First-principles data

At the r2SCAN meta-GGA level, a statistically disordered mixed crystal of Ba3Ta2.5Nb2.5O15 [P4/mbm] shows a formation energy of -3.20 eV per atom.
At the r2SCAN meta-GGA level, YPd2Ge2 [I4/mmm] shows a formation energy of -0.84 eV per atom.
At the r²SCAN+rVV10 level, AgSbI [P-1] shows a formation energy of -0.12 eV per atom.
According to r2SCAN meta-GGA, ZnAl2O4 spinel [Fd-3m] has a formation energy of -2.90 eV per atom. As measured, ZnAl2O4 (Fd-3m) has a formation enthalpy of -2067 kJ/mol (cubic).
According to r2SCAN meta-GGA, Cr2FeTe4 [C2/m] has a formation energy of -0.31 eV per atom.
According to r²SCAN+U, a statistically disordered mixed crystal of Ni2Si0.75Ge0.25O4 [Fd-3m] has a formation energy of -1.93 eV per atom.
According to r2SCAN meta-GGA, X2-yttrium orthosilicate [C2/c] has a formation energy of -3.66 eV per atom. Experiment gives it a formation enthalpy of -2868 kJ/mol (high-temperature drop solution calorimetry).
According to r²SCAN+rVV10, ScTeI [Pmmn] has a formation energy of -1.43 eV per atom.
At the r²SCAN+U level, a statistically disordered mixed crystal of Sn0.75V0.25O2 [P42/mnm] shows a formation energy of -2.07 eV per atom.
According to r²SCAN+rVV10, YSe2H [Pmn21] has a formation energy of -1.36 eV per atom.
At the r²SCAN+rVV10 level, ordered HgTe0.25S0.75 [Pmn21] shows a formation energy of -0.18 eV per atom.
At the r2SCAN meta-GGA level, a statistically disordered mixed crystal of Ho1.5Lu0.5Ge2O7 [P41212] shows a formation energy of -2.86 eV per atom.
According to r2SCAN meta-GGA, a statistically disordered mixed crystal of FePd0.25Pt0.75 [P4/mmm] has a formation energy of -0.29 eV per atom.
At the r2SCAN meta-GGA level, a statistically disordered mixed crystal of Nb1.524Ta0.476C [P-3m1] shows a formation energy of -0.61 eV per atom.
At the r2SCAN meta-GGA level, a statistically disordered mixed crystal of Y0.75Nb0.25B2 [P6/mmm] shows a formation energy of -0.68 eV per atom.
According to r2SCAN meta-GGA, In6IrO12 [R-3] has a formation energy of -1.59 eV per atom.
According to r2SCAN meta-GGA, a statistically disordered mixed crystal of Co21GaCrB6 [Fm-3m] has a formation energy of -0.10 eV per atom.
At the r2SCAN meta-GGA level, a statistically disordered mixed crystal of Ir0.25Al0.75F3 [R-3c] shows a formation energy of -3.26 eV per atom.
According to r2SCAN meta-GGA, AlAg5Pd2 [Pbam] has a formation energy of -0.21 eV per atom.
At the r²SCAN+rVV10 level, RhGeS3 [P21/m] shows a formation energy of -0.46 eV per atom.
At the r2SCAN meta-GGA level, Bi10Mo3O24 [C2] shows a formation energy of -1.63 eV per atom.
According to r²SCAN+rVV10, RhNiSr2Ge2 [Ibam] has a formation energy of -0.61 eV per atom.
According to r²SCAN+U, wolframite-type nickel molybdate has a formation energy of -1.74 eV per atom. In experiments on NiMoO4 (C2/m), the formation enthalpy is -251.3 kcal/mol (298 K).
According to r²SCAN+rVV10, a random alloy of CdSe0.114S0.886 [F-43m] has a formation energy of -0.78 eV per atom.